{"compound": "silicon carbide", "space_group": "Cm, No. 8", "method": "PBE", "mean atomic volume [Å^3/atom]": 10.8, "measured": "SiC (24-layer polytype, R3m): volume = 10.37 Å³/atom (diffraction)"}
{"compound": "Na4O3Pb", "space_group": "Cc, No. 9", "method": "PBEsol", "mean atomic volume [Å^3/atom]": 17.2}
{"compound": "Sn2CSi", "space_group": "R3m", "system": "+0.5% biaxial strain in the (0001) plane", "method": "PET-OMAD-S (machine-learned potential)", "mean atomic volume [Å^3/atom]": 21.0}
{"compound": "C5TaZr4", "space_group": "I4/mmm, No. 139", "method": "PBEsol", "mean atomic volume [Å^3/atom]": 12.3}
{"compound": "Fe3PdPt", "space_group": "P4mm, No. 99", "method": "MACE-MPA-0 (machine-learned potential)", "mean atomic volume [Å^3/atom]": 13.6}
{"compound": "monoclinic zirconia", "system": "ε_biax = -0.5% in the (010) plane", "method": "PBE", "mean atomic volume [Å^3/atom]": 12.0, "measured": "unstrained ZrO2 (P21/c): volume = 11.88 Å³/atom (diffraction)"}
{"compound": "NiZr2", "space_group": "I4/mcm, No. 140", "method": "PET-OMAD-S (machine-learned potential)", "mean atomic volume [Å^3/atom]": 17.7, "measured": "volume = 18.47 Å³/atom (diffraction)"}
{"compound": "HfS6Zr2", "space_group": "P-3m1, No. 164", "method": "LDA", "mean atomic volume [Å^3/atom]": 17.9}